{"formula": "InAlO₃", "sg": "R3m", "xc": "r²SCAN+D3(BJ)", "volume per atom [Å^3/atom]": 11.7}
{"formula": "1T-HfS2", "sg": "P-3m1", "case": "-3.6% biaxial strain in the (0001) plane", "xc": "PBE+D3(BJ)", "volume per atom [Å^3/atom]": 20.2}
{"formula": "In₅GaAs₂P₄", "sg": "P1", "case": "uniaxially strained by -2% along [010]", "xc": "MACE-MPA-0+D3(BJ) (machine-learned potential)", "volume per atom [Å^3/atom]": 25.5}
{"formula": "MgSiO₃ (magnesium metasilicate)", "sg": "C2/m", "case": "-3% biaxial strain parallel to (100)", "xc": "rigid-ion Morse (force field)", "volume per atom [Å^3/atom]": 10.0, "measured": "unstrained MgSiO3 (Pbca): volume 10.42 Å³/atom (diffraction)"}
{"formula": "ZrS (zirconium monosulfide)", "sg": "P4/nmm", "xc": "r2SCAN", "volume per atom [Å^3/atom]": 18.0, "measured": "volume 19.88 Å³/atom (diffraction)"}
{"formula": "ordered Ge₀.₇₅Si₀.₂₅", "sg": "P3m1", "xc": "SevenNet-l3i5 (machine-learned potential)", "volume per atom [Å^3/atom]": 22.9}
{"formula": "MoSi2-type FeAl2", "sg": "I4/mmm", "xc": "PBE", "volume per atom [Å^3/atom]": 12.8}
{"formula": "S (elemental sulfur)", "sg": "P3₂21", "xc": "r²SCAN+D3(BJ)", "volume per atom [Å^3/atom]": 23.8, "measured": "S (Fddd): volume 25.76 Å³/atom (298 K, diffraction)"}
{"formula": "TaNbCo6", "sg": "P4/mmm", "xc": "MACE-MPA-0 (machine-learned potential)", "volume per atom [Å^3/atom]": 12.2}
{"formula": "SnGeTi₄O₁₂", "sg": "C2", "xc": "rigid-ion Morse (force field)", "remark": "doubtful", "volume per atom [Å^3/atom]": 19.3}
{"formula": "MgGe2TeO6", "sg": "Fm-3m", "xc": "CHGNet 0.3.0 (machine-learned potential)", "volume per atom [Å^3/atom]": 12.0}
{"formula": "Cs₃AlF₆ (caesium hexafluoroaluminate)", "sg": "Fm-3m", "xc": "r2SCAN", "volume per atom [Å^3/atom]": 19.9, "measured": "volume 20.26 Å³/atom (diffraction)"}